Compound	Symmetry	measured	Functional	Shear modulus [GPa]	Young's modulus [GPa]
hexagonal Bi3Ga3Zr10	P-62m	-	r²SCAN	54	139
hexagonal La5Pb3Se	P63/mcm	-	r²SCAN	31	78
orthorhombic GaO6Sc3	Cmc21	-	r²SCAN	74	194
SrTa7O9	P4/mmm	-	r²SCAN	142	355
NbPd7	C2/m	-	r²SCAN	71	190
orthorhombic CrInMgS4	Imma	-	r²SCAN	32	85
orthorhombic CrNiO4	Cmcm	-	r²SCAN	57	140
Rb3Ag3As2	R-3m	-	r²SCAN+rVV10	11	30
hexagonal AlSe	P-6m2	-	r²SCAN+rVV10	19	46
rhombohedral C2HfZr3	R-3m	-	r²SCAN	75	191
monoclinic GeMnNa2O4	Pc	-	r²SCAN+U	26	70
cubic C4N3Zr8	P4332	-	r²SCAN+rVV10	153	373
hexagonal BaFe2O4	P63	-	r²SCAN	29	77
orthorhombic Ga4NiRu3	Pmmm	-	r²SCAN+rVV10	104	269
cubic Cu2OTi3	P4132	-	r²SCAN+rVV10	93	237
PbSi3O8	P3221	-	r²SCAN	19	47
rhombohedral As4Se3Te3	R3m	-	r²SCAN+D4	21	51
monoclinic As4CdIn4Se	Cm	-	r²SCAN+rVV10	25	66
orthorhombic AgF5Mg2	Cmcm	-	r²SCAN	12	34
A-type O3Y2	P-3m1	O3Y2 (Ia-3): shear modulus 67 GPa, Young's modulus 171.91 GPa (ceramic, dynamic elastic sphere resonance)	r²SCAN	52	140
ε-FeSi	P213	shear modulus 116.5 GPa (ultrasonic interferometry with synchrotron X-rays), Young's modulus 310 GPa	LDA	158	391
cubic Cd6MnO8	Fm-3m	-	r²SCAN	51	136
tetragonal GaInS4Zn	I-4	-	r²SCAN	25	62
rhombohedral F3Fe	R-3c	-	r²SCAN+U	37	75